crystal, space group, case, functional, remark, theoretical electronic band gap [eV], lab value
hexagonal InPd2Au3, "P-6m2, no. 187", same cell size and shape as Au3Ag2In, DFT-LDA, -, 0.0, -
tetragonal Hg3BeS4, "I-42m, no. 121", -, revTPSS, -, 0.6, -
Sc6CoNi3Zn2, I4mm, -, DFT (r2SCAN), -, 0.0, -
Mg3ZnO4, Cmmm, -, PBE0-1/3, -, 6.9, -
PdCu2Sn4, R-3m, -, hybrid DFT (HSE06), -, 0.0, -
w-boron monoarsenide, -, -, DD-RSH-CAM, -, 1.8, BAs (F-43m): band gap = 1.8 eV (approximate value)
orthorhombic HfCu2BaS4, "I222, no. 23", under uniaxial strain of -1.2% in the [100] direction, GW (G₀W₀@r2SCAN), -, 2.2, -
orthorhombic copper(II) metasilicate, "Pmma, no. 51", under uniaxial strain of +1.5% in the [010] direction, HSE06+D3(BJ), not the ground state, 3.8, "unstrained CuSiO3 (dehydrated dioptase, R-3): band gap = 3.52 eV (powder, 300 K, UV-VIS reflectance)"
tetragonal FePtCaSi2, "I-4m2, no. 119", -, hybrid DFT (HSE06), -, 0.0, -
CaPr2S3, P-3m1, on the lattice of CaLu2S3, hybrid DFT (HSE06), -, 0.0, -
TaNbWRu3, Pm, -, HSE12, -, 0.0, -
SrCdF4, Cmc21, -, hybrid DFT (HSE06), -, 5.7, -
Bi8Pd3Rh, C2/m, -, r2SCAN+D3(BJ)-ATM, -, 0.0, -
tetragonal In2Ga3As4Bi, "I-4m2, no. 119", -, LAK, -, 0.0, -
Cs3KRb2Au3Cl3, Cm, -, CAM-B3LYP, -, 5.8, -
trigonal PtSnS4, "P3m1, no. 156", "SL with (m, n) = (2, 2)", HSE06+D3(BJ), -, 1.4, -